Simulation summary

DFT-PBEsol predicts that a sheet of NbWS4 (+1% biaxial strain in its plane) has a mean density of states in a window of roughly ±0.2 eV centred on E_F of 0.429 states/eV per atom, a strain-induced change in total energy of 2.804 meV atom⁻¹ and an avg. in-plane σ_2D (tension > 0) of 1.579 N/m.
DFT-PBEsol predicts that WRu4Ir (Amm2, No. 38) (ε_[100] = -3.6%, uniaxial) has a cell volume per atom of 13.6 Å3/atom.
MACE-MPA-0 (machine-learned potential) predicts that Mg3Si2GeP6 (P31m, No. 157) (remark: without LO-TO splitting) has a highest optical phonon frequency at Γ of 484 1/cm.
DFT (LDA) gives a sheet of SrBiSe2F (with the lattice vectors of SrBiS2F) an ionization potential (IP) of 5.31 eV.
PET-MAD-S 1.6 (machine-learned potential) gives TiVMoSi6 (P2, No. 3) (remark: without LO-TO splitting) a highest optical phonon frequency at Γ of 424 1/cm.
r2SCAN+D3(BJ) predicts that Ga2TeSe (P3m1) has an enthalpy of formation of -0.52 eV/atom.
GLLB-SC predicts that MgHg2ZnS4 (P3m1, No. 156) has a CBM effective mass of 0.15 m_e.
DFT-PBEsol gives Zn3CdSn2O8 (Pm, No. 6) a theoretical E_g^dir of 0.708 eV.
vdW-DF-cx gives BP (Fmm2, No. 42) a cell volume per atom of 16.3 Å3/atom. When BP (F-43m) is measured, the volume is 11.68 Å³/atom (diffraction).
PET-OMAD-S (machine-learned potential) gives Hf2TiNb3N6 (P3m1, No. 156) a shear modulus (VRH average) of 149.9 GPa, an E_VRH of 381.3 GPa, a single-crystal elastic constant C11 of 461.4 GPa, a single-crystal elastic constant C12 of 154.8 GPa, a single-crystal elastic constant C13 of 214.4 GPa and a single-crystal elastic constant C33 of 415.6 GPa.
DFT (r2SCAN) gives Ti5TaAl2C4 (P3m1, No. 156) (under biaxial strain of +2.4% in the (0001) plane) an a of 3.156 Å, a lattice constant c of 18.40 Å, a crystal density of 5.465 g/cc, an average nearest-neighbor distance ⟨d_NN⟩ of 2.262 Å, a shortest center-to-vertex distance in the Al coordination polyhedron of 2.884 Å and a first-shell Al bond distance (max.) of 3.156 Å.
SevenNet-0 (machine-learned potential) predicts that Ge2HfTiO6 (I4mm, No. 107) has a cell volume per atom of 13.3 Å3/atom.
PET-OMat-S (machine-learned potential) gives TiNbVN3 (Imm2, No. 44) an enthalpy of formation of -1.23 eV/atom.
MACE-MPA-0 (machine-learned potential) gives GeZrO4 (Pmmn, No. 59) (remark: doubtful: it relaxed to a cell whose proportions differ from the given one's by over 8%) a cell volume per atom of 11.4 Å3/atom. When GeZrO4 (I41/a) is measured, the volume is 10.41 Å³/atom (diffraction).
PBE0@PBE gives ZnSnO3 (C2/m) (at 3 GPa) a theoretical band gap of 3.18 eV. Experimentally, ZnSnO3 (phase not stated) has a band gap of 3.5 eV (1e+20 carriers per cm³).
GW (G0W0 from PBE) gives hexagonal BN a theoretical band gap of 4.87 eV. In experiments on BN (P63/mmc), the band gap is 6.4 eV (hexagonal, approximate).
DFT-PBE predicts that HgZn2SeTe2 (P3m1) has a cell volume per atom of 29.4 Å3/atom.
GLLB-SC predicts that delafossite CuRhO2 (R-3m, No. 166) has a CBM effective mass of 0.57 m_e.
r2SCAN+rVV10 gives MgCu2O3 (P4mm, No. 99) (remark: doubtful) a mean density of states in a window of roughly ±0.4 eV centred on E_F of 0.292 states/eV per atom.
DFT-PBEsol predicts that TiNb3Ru4 (Cmmm) (+1% uniaxial strain along [100]) has a mean density of states in a window of roughly ±0.2 eV centred on E_F of 1.030 states/eV per atom.
DFT-PBE gives TaMoSe3Te (P3m1, No. 156) a mean density of states in a window of roughly ±0.2 eV centred on E_F of 0.629 states/eV per atom.
revPBE gives NaLiNi4O6 (P-3m1, No. 164) (remark: doubtful) a net magnetic moment μ of 0.02 μ_B/atom.
SevenNet-0 (machine-learned potential) gives W3Co2Ni (P-3m1, No. 164) (remark: without LO-TO splitting) a highest optical phonon frequency at Γ of 257 1/cm.
PET-OMat-S (machine-learned potential) predicts that CuSbSe2 (P3m1, No. 156) (remark: without LO-TO splitting) has a highest optical phonon frequency at Γ of 189 1/cm. In the lab, CuSbSe2 (Pnma) shows a highest zone-centre phonon of 223.1 cm⁻¹ (film, far-infrared FTIR).